Calculated properties

Compound & Space group & Case & Method & Remark & Result & observed \\
\hline
Mg2SnPbS2Se2 & Cm & -1% uniaxial strain parallel to [001] & PBEsol & - & elastic strain energy 0.334 meV/atom; σ_uniaxial (tensile > 0) -0.476 GPa & - \\
MgCd2PClI2 & Pm & in the unit cell of MgCd2AsClI2 & DD-r2SCANH & - & computed direct band gap 3.226 eV & - \\
MgCd4SeTe4 & R3m & - & PET-OMAD-S+D3(BJ) (machine-learned potential) & - & bulk elastic modulus 45 GPa & - \\
Zr2Pd & C2/m & - & HSE06 & - & computed bandgap energy 0.00 eV & - \\
alpha-B & - & +2.25% axial strain along [11-20] at fixed cross-section & r2SCAN & - & computed bandgap energy 1.70 eV & unstrained B (phase not stated): band gap = 1.5 eV (approximate) \\
Cr2O3 & R-3c & - & LDA & not the ground state & computed bandgap energy 0.59 eV & band gap = 3.3 eV (crystalline) \\
K2Y2SeS3 & Cm & - & r2SCAN & - & static ε_r 11.3 & - \\
SnO2 & Pbca & - & PBEsol & - & average volume per atom 11.0 Å³/atom & SnO2 (P42/mnm): volume = 11.92 Å³/atom (diffraction) \\